DFT results

| Compound | Symmetry | Case | Functional | Atomic volume [Å^3/atom] | observed |
|---|---|---|---|---|---|
| cubic PtCu | Pm$\bar{3}$m, No. 221 | - | EAM (force field) | 12.5 | - |
| trigonal Ga$_3$NAs$_2$ | P3m1, No. 156 | - | SevenNet-l3i5 (machine-learned potential) | 19.4 | - |
| stibnite diantimony trisulfide | - | +4.5% equibiaxial strain in (001) | rVV10 | 26.9 | unstrained Sb2S3 (Pnma): volume = 24.33 Å³/atom (225 K, diffraction) |
| tetragonal BePbZn$_2$S$_4$ | I$\bar{4}$2m, No. 121 | - | DFT-LDA | 19.7 | - |
| Mn2FeNi | Pmm2 | - | r²SCAN | 10.2 | - |
| hexagonal Sc$_2$SeP | P6$_3$/mmc, No. 194 | - | WC | 19.0 | - |
| cubic ZrRu$_2$Si | Fm$\bar{3}$m, No. 225 | -1% uniaxial strain parallel to [001] | vdW-DF-cx | 14.6 | - |
| monoclinic Zr$_2$NiSi | P2$_1$/m, No. 11 | - | HSE | 17.3 | - |